First-principles data

According to DFT-PBEsol, the point defect Vac<sub>Zn</sub> (q = 0) (site 3 of 3) in AlZn<sub>5</sub>Y<sub>6</sub> [Cmmm, orthorhombic] (36-atom cell, from the pure elements) has a formation energy of 1.32 eV.
According to PET-OMAD-S (machine-learned potential), Bi<sub>2</sub>AuPtBa [P2<sub>1</sub>/m, monoclinic] (remark: without LO-TO splitting) has a highest zone-center phonon frequency of 135 cm-1.
At the MS-B86bl level, CuCo<sub>3</sub> [P4/mmm, tetragonal] shows a net magnetic moment of 1.29 μB/atom.
At the DFT-r2SCAN level, the point defect Zn<sub>Hg</sub> in HgCu<sub>2</sub>GeS<sub>2</sub>Se<sub>2</sub> [Fmm2, orthorhombic] (1 in 4) shows a lattice constant a of 7.872 Å, a lattice constant b of 7.932 Å, a lattice constant c of 10.84 Å, a mean distance from the doped site to its 4 nearest neighbours of 2.447 Å and a change in volume per atom of -1.670 %.
At the DFT-r2SCAN level, a (11-20)-oriented surface of CoRu<sub>2</sub>Mo [P-6m2, hexagonal] (8.1 Å film) shows a work function of 4.14 eV.
At the DFT-PBEsol level, the (001) surface of CuPtSb [Cmce] (6.4 Å film) shows a work function of 4.67 eV.
At the HISS level, a (001)-oriented surface of FeCa<sub>3</sub>N<sub>3</sub> [Cmcm, orthorhombic] (5.0 Å film) shows a largest spin moment on one atom of 2.489 μB.
At the r²SCAN+D3(BJ) level, the (100) surface of Cs2HgSnTe4 [I-42m] (9.0 Å film) shows an ionization energy of 5.32 eV.
At the r²SCAN+SOC level, a (100)-oriented surface of Ru<sub>2</sub>LaGeP [I4mm, tetragonal] (4.1 Å film) shows a surface energy of 1.80 J/m2.
According to optB88-vdW, Ti3S4Te2 [C2/m] has a formation energy of -1.38 eV/atom.
At the optPBE-vdW level, a neutral Bi-on-Mo antisite (5-fold site) in CuBiMo2O8 [P1] (36-atom cell, from the pure elements) (remark: doubtful: it includes the strain energy of another functional's geometry) shows a formation energy of 5.07 eV.
At the DFT-r2SCAN level, the point defect Rh<sub>Co</sub> in CoHf<sub>3</sub> [Cmcm, orthorhombic] (25% Rh) shows a lattice constant a of 3.251 Å, a lattice constant b of 10.87 Å, a lattice constant c of 8.791 Å, a mean distance from the doped site to its 6 nearest neighbours of 2.656 Å and a change in volume per atom of 1.566 %.
At the DFT-r2SCAN level, a (11-20)-oriented surface of TiCsO<sub>6</sub>I [P312, trigonal] (5.2 Å film) shows a surface energy of 0.54 J/m2.
According to DFT-r2SCAN, dilanthanum trisulfide (La<sub>2</sub>S<sub>3</sub>) [Fddd, orthorhombic] has a volume of 31.8 Å³/atom. Measurements on La2S3 (Pnma) find a volume of 25.78 Å³/atom (diffraction).
According to HSE12, a (11-20)-oriented surface of silver monochloride (AgCl) [R3m, rhombohedral] (4.2 Å film) (remark: doubtful: it includes the strain energy of another functional's geometry) has a surface energy of 0.11 J/m2.
At the DFT-PBEsol level, the point defect H<sub>i</sub> (q = 0) in CoBaO<sub>2</sub> [P3<sub>1</sub>21, trigonal] (36-atom cell, from the pure elements) shows a formation energy of -0.37 eV.